Calculated properties

We ran HSE06@PBE on a (010)-oriented film of KO3Cl (approximately 8 Å thick) and found that its computed VBM–CBM gap is 6.78 eV.
When the (0001) surface of Ag3AuS2 [R32] (11.0 Å film) is calculated with PBE+D3, the computed VBM–CBM gap is 0.78 eV.
We ran HSE03 on an isolated sheet of MgZnCl4 and found that its computed VBM–CBM gap is 6.00 eV.
When lithium nitride hydride (Li4NH) [I41/a, No. 88] is calculated with DFT-LDA, the computed VBM–CBM gap is 1.93 eV.
We ran DFT-LDA on Janus SnSSe [P3m1] and found that its computed VBM–CBM gap is 0.59 eV. Measurements on SnSSe (alloy, P-3m1) find a band gap of 1.59 eV (nanostructure, diffuse reflectance).
When thortveitite-type indium pyrosilicate is calculated with DFT (PBEsol), the computed VBM–CBM gap is 2.85 eV.
When the (100) surface of HfO2 [P42/nmc] (8.9 Å film) is calculated with HSE06@PBE, the computed VBM–CBM gap is 4.88 eV. Experimentally, bulk HfO2 (monoclinic, P21/c) has a band gap of 5.7 eV.
When B2SbAs [P-4m2, No. 115] is calculated with GW (G0W0 from PBEsol), the computed VBM–CBM gap is 1.35 eV.